Calculated properties

Pd1 Pt1 S2 (Pmmm, orthorhombic) was studied in r2SCAN+rVV10, where its volume equals 18.5 Å³ per atom.
Within r2SCAN+rVV10, Ag2 Bi1 Se4 Y1 (C2/m, monoclinic) is found to have a net magnetic moment of 0.00 μB per atom.
F6 Li2 Mn1 (P6₂22, hexagonal) was studied in r²SCAN, where its volume equals 24.5 Å³ per atom. In experiments on F6 Li2 Mn1 (P-3m1), the volume is 10.44 Å³/atom (diffraction).
CoNi (Pnma) was studied in GGA-PBE, where its formation energy equals -0.01 eV per atom.
Fe2Ir (P-3m1) was studied in r²SCAN, where its largest atomic moment equals 3.21 μB, its magnetisation equals 2.09 T, its size of the spin polarisation at Fermi level equals 35 % and its lead of parallel spins over the best other order equals 98 meV per magnetic atom.
Ba1 Ge4 Rh4 (I4/m, tetragonal) was studied in r²SCAN, where its density equals 8.21 g/cm³, its energy above competing phases equals 105 meV/atom, its cohesive energy equals 4.97 eV/atom and its states at Fermi level equals 0.35 per eV per atom.
Within r²SCAN, Cs2 F6 S1 (P4mm, tetragonal) is found to have a calculated band gap of 3.42 eV.
Within r2SCAN, calibrated, rhombohedral FeF3 (R-3c) (element: Fe) is found to have an isomer shift of ⁵⁷Fe of 0.59 mm/s.
Co1 Ge2 Ir1 (P2₁/m, monoclinic) was studied in r²SCAN, where its density equals 11.41 g/cm³, its energy above competing phases equals 30 meV/atom, its cohesive energy equals 5.11 eV/atom and its states at Fermi level equals 0.30 per eV per atom.
Au1 Cd2 I7 (I2₁2₁2₁, orthorhombic) was studied in GGA-PBE, where its volume equals 163.1 Å³ per atom.
Within r²SCAN, Ba1 Pb2 Pd2 (P4/nmm, tetragonal) is found to have a density of 9.68 g/cm³, a cohesive energy of 3.77 eV/atom and a states at Fermi level of 0.61 per eV per atom.
As4 K2 O7 (C2, monoclinic) was studied in GGA-PBEsol, where its volume equals 18.8 Å³ per atom.
CuSi2O5 (Cmc21) was studied in r2SCAN+D4, where its density equals 3.17 g/cm³.
Ir3 Si2 Th1 (P6/mmm, hexagonal) was studied in r²SCAN, where its spin polarisation of the current, negative for the minority spin equals 0.0 %.
Within r2SCAN (on a learned potential's structures, which DFT didn't relax again where its forces were small, with any size correction from that potential's own relaxations), rock-salt NaF (Fm3̄m, cubic) (ion: Na, by: vacancy, directions: 1) is found to have a migration barrier for Na by vacancies of 0.83 eV.
Within HSE, Na2 Se3 Zr1 (C2/m, monoclinic) is found to have a formation energy of -1.48 eV per atom.
Cs1 F3 Tl1 (Fm3̄m, cubic) was studied in r2SCAN+rVV10, where its net magnetic moment equals 0.00 μB per atom.
Within G0W0 from r2SCAN, As1 K1 Li6 Se2 (R3̄m, rhombohedral) (start: r²SCAN) is found to have a least direct gap by G0W0 from r2SCAN of 3.33 eV and an excess of the least direct gap over the band gap by G0W0 from r2SCAN of 0.04 eV.
Within GGA-PBE, As1 Ca2 I1 (R3̄m, rhombohedral) is found to have a volume of 31.4 Å³ per atom. In the lab, it shows a volume of 31.10 Å³/atom (diffraction).
Within r²SCAN, F6 Pb1 Pd1 (R3̄, rhombohedral) is found to have a density of 6.85 g/cm³, an energy above competing phases of -51 meV/atom and a cohesive energy of 3.47 eV/atom.
Within constrained RPA (on PBEsol's bands without spin), Cl2 Cu3 H6 Hg1 O6 (R3̄m, rhombohedral) is found to have a repulsion U in the frontier d bands by constrained RPA of 2.6 eV, a ratio U/W of the frontier d bands by constrained RPA of 2.05 and a ratio of the cost of moving an electron between two ions to its orbitals' spread by hopping of 1.78.
Within r²SCAN, LaBC5 (Cmcm) is found to have a bulk modulus of 165 GPa.
Au4 Hg2 S3 Se1 (P2₁, monoclinic) was studied in HSE, where its calculated band gap equals 1.88 eV.
Co3 Ga7 Ru6 (P4/mmm, tetragonal) was studied in GGA-PBE, where its largest atomic moment equals 1.89 μB, its magnetisation equals 0.00 T, its size of the spin polarisation at Fermi level equals 0.0 % and its lead of parallel spins over the best other order equals -2 meV per magnetic atom.
Within r²SCAN, RbFeO2 (I-42d) is found to have a density of 4.29 g/cm³, an energy above competing phases of 5 meV/atom and a cohesive energy of 4.56 eV/atom.
cubic BAs (F-43m) was studied in HSE, where its calculated band gap equals 1.83 eV. Experiment gives it a band gap of 1.82 eV (zincblende).
Within r²SCAN, Eu1 Se3 Zr1 (Pnma, orthorhombic) (remark: the magnetic order is undecided) is found to have a largest atomic moment of 6.81 μB, a magnetisation of 0.00 T, a size of the spin polarisation at Fermi level of 0.0 % and a lead of parallel spins over the best other order of -1 meV per magnetic atom.
Within r2SCAN+U, Bi4NiCoO8 (P-1) is found to have a density of 8.79 g/cm³.
Within r2SCANh, Ag1 F6 K2 (C2/m, monoclinic) is found to have a largest atomic moment of 0.39 μB, a magnetisation of 0.00 T and a lead of parallel spins over the best other order of -3 meV per magnetic atom.
Within r²SCAN, Ga2 Li6 Pb1 (P3̄m1, trigonal) (spin-unpolarized) is found to have a shear modulus of 28 GPa and a Young's modulus of 66 GPa.
Within r2SCAN+U+rVV10, Mn1 Na1 O2 (Cmcm, orthorhombic) is found to have a volume of 10.7 Å³ per atom. In the lab, Mn1 Na1 O2 (C2/m) shows a volume of 10.70 Å³/atom (diffraction).
Within r²SCAN, O4 Ti1 W1 (I4₁md, tetragonal) is found to have a largest atomic moment of 0.53 μB, a magnetisation of 0.00 T, a size of the spin polarisation at Fermi level of 0.0 % and a lead of parallel spins over the best other order of -6 meV per magnetic atom.